InGaSSe in P3m1, #156, +2.4% (0001) biaxial strain
functional: PBE+D3(BJ)
cell parameter a: 3.902 angstrom
c-axis length: 15.77 angstrom
density ρ: 4.721 g cm⁻³
mean nearest-neighbour (NN) spacing: 2.531 angstrom
shortest In–neighbor distance in the first coordination shell: 2.539 angstrom
distance from indium to the furthest atom in its first coordination sphere: 2.635 angstrom

S in Pm3̄m, #221, +1.5% axial strain in the [111] direction
functional: AM05
remark: doubtful: the k-mesh, or the interpolation on it, may be too coarse
volume per atom: 16.3 Å3/atom
measured: unstrained S (Fddd): volume = 25.78 Å³/atom (diffraction)

PbTiO₄ in Cmmm, #65, using the PbGeO₄ cell parameters
functional: SCAN
computed band-gap energy: 1.48 eV

Ba₂SrMn₂O₆ in I4/mmm, #139
functional: PBE+U
maximum site-projected spin moment: 3.910 Bohr magnetons

Li₂LaNdO₄ in I4̄m2, #119
functional: MACE-MPA-0 (machine-learned potential)
E_f: -2.85 eV per atom

GeSiN₂O in P2₁, #4, +0.75% (100) biaxial strain
functional: PET-OMAD-S (machine-learned potential)
volume per atom: 13.0 Å3/atom

InP
functional: r2SCAN
Voigt-Reuss-Hill Poisson ratio ν_VRH: 0.280
empirical Vickers hardness estimate: 5.261 GPa
aggregate compressional wave velocity VP: 4.926 km s⁻¹
isotropic aggregate VS: 2.722 km s⁻¹
Debye temperature ΘD from the average sound velocity: 305.8 K
measured: Poisson's ratio = 0.369 (zincblende, 300 K, stress and strain within {111} plane; derived from measured elastic constants, ultrasonic wave velocity), Knoop hardness = 535 kgf/mm² (zincblende, 300 K), longitudinal speed of sound = 5.13 km/s (zincblende, 300 K), transverse speed of sound = 3.103 km/s (zincblende, 300 K, one of two shear modes), Debye temperature = 412 K (sphalerite, 140 K, calorimetric, from heat capacity at the stated temperature)

Zr₂TiNiSi₄ in Pm, #6, -1% (010) biaxial strain
functional: PBEsol
cell parameter a: 5.008 angstrom
lattice parameter b: 3.703 angstrom
c-axis length: 6.760 angstrom
density ρ: 5.405 g cm⁻³
mean nearest-neighbour (NN) spacing: 2.428 angstrom
shortest Ti–neighbor distance in the first coordination shell: 2.531 angstrom

HfTiO₄ in P2₁/m, #11, -1.2% (010) biaxial strain
functional: PBE
distance from titanium to the furthest atom in its first coordination sphere: 1.974 angstrom
strain along the (010) plane normal: 0.667 %

GeSi₇C₈ in P3m1, #156
functional: LDA
E_f: -0.18 eV per atom

Mo2SSe3 in P3m1
functional: PBE+D3(BJ)
E_f: -0.75 eV per atom

MgZnF₄ in I4₁/amd, #141
functional: PBE
conduction-band effective mass: 0.46 m_0

WMoS₂Se₂ in Pm, #6
functional: PBE+D3(BJ)
volume per atom: 18.6 Å3/atom

Ga₁₃Ge₂ in R3̄m, #166
functional: RPBE
remark: doubtful
N(E) within ~0.4 eV of EF: 0.269 states/eV per atom

Ge₂Ga₂Te₅ in R3m, #160, +0.75% (0001) biaxial strain
functional: rev-vdW-DF2
volume per atom: 27.5 Å3/atom

YScAl2O6 in P21/c
functional: MACE-MPA-0 (machine-learned potential)
polycrystalline shear modulus in the Voigt-Reuss-Hill approximation: 45.66 GPa
Young's modulus E in the Hill approximation: 120.6 GPa

TiWO₅ in I4mm, #107
functional: vdW-DF
remark: doubtful
conduction-band effective mass: 0.39 m_0

AlBN2 in P-4m2, +2% biaxial strain in the (100) plane, other dimensions held
functional: PBE
mean nearest-neighbour (NN) spacing: 1.721 angstrom
shortest N–neighbor distance in the first coordination shell: 1.663 angstrom
distance from nitrogen to the furthest atom in its first coordination sphere: 1.882 angstrom

CaRh₂O₄ in Fd3̄m, #227, +4.5% axial strain in the [111] direction
functional: PBE
cell parameter a: 9.026 angstrom
density ρ: 5.611 g cm⁻³
mean nearest-neighbour (NN) spacing: 2.114 angstrom
shortest Rh–neighbor distance in the first coordination shell: 2.086 angstrom
distance from rhodium to the furthest atom in its first coordination sphere: 2.112 angstrom
mean lateral strain ε_lat: -1.484 %

SrCaTa₂O₆ in Amm2, #38, using the SrCaRu₂O₆ cell parameters
functional: PBE
N(E) within ~0.2 eV of EF: 0.279 states/eV per atom

Ge2Si in C2/m, +1% biaxial strain in the (001) plane, other dimensions held
functional: PET-MAD-S 1.6 (machine-learned potential)
remark: without LO-TO splitting
highest phonon wavenumber at q = 0 (without LO–TO splitting): 444 1/cm

Sn₂GeSiO₈ in C2, #5, +1.5% axial strain in the [100] direction
functional: HSE06@PBE
computed minimum direct band gap: 4.465 eV

SnTiS₂Se₂ in P3m1, #156
functional: PBE+D3(BJ)
volume per atom: 21.3 Å3/atom

HfTiGe2 in Pmma, +1.5% biaxial strain in the (001) plane, other dimensions held
functional: LDA
remark: doubtful: the cell may not be fully relaxed
N(E) within ~0.2 eV of EF: 0.483 states/eV per atom
strain energy: 9.089 meV per atom
avg. in-plane stress (+ = tension): 5.093 GPa